Simulation summary

* B2 NiAl (Pm-3m), on the lattice of RuAl: LDA compression modulus 100 GPa; vs expt.: unstrained NiAl (Pm-3m): bulk modulus = 158 GPa
* TiHf3N4 (Pm-3m, No. 221), under biaxial strain of +1% in the (111) plane: PBEsol V/N 11 Å³ per atom
* Sn3SiC4 (Amm2, No. 38), ordered Imm2 structure: PBE compression modulus 140 GPa
* Y3InN4 (I4/mmm): PBEsol harmonic average of the effective mass of holes over crystal directions 0.322 m_0
* GeSi2O6 (C2, No. 5), shear strain of +4.5% between the [100] and [010] directions: GLLB-SC calculated direct gap E_g,dir 7.929 eV
* ZnPbSeTe (R3m, No. 160), external pressure of 2 GPa: PET-OMAD-S (machine-learned potential) V/N 24 Å³ per atom
* luzonite-type Ga3AlAs4: GFN1-xTB (tight binding) V/N 23 Å³ per atom
* Ti2HfPb3O9 (Cmmm, No. 65), external pressure of 2 GPa: TPSS calculated bandgap energy 2.1 eV